DFT results

## niobium trisulfide-I, -0.8% biaxial strain in the (001) plane
GFN1-xTB (tight binding) results
computed energy gap: 0.56 eV
expt.: unstrained NbS3 (P-1): band gap 1.0 eV (photoconduction edge)